Calculated properties

With DFT (PBEsol), we obtain for SC16 gallium(III) arsenide (+1.6% biaxial strain in the (001) plane) an average volume per atom of 21.2 Å3/atom. In the lab, unstrained GaAs (F-43m) shows a volume of 22.59 Å³/atom (diffraction).

Calculations on RuRhCo2Al4 in I4/mmm (-1.5% biaxial strain in the (001) plane) with SevenNet-l3i5 (machine-learned potential) yield an average volume per atom of 12.5 Å3/atom.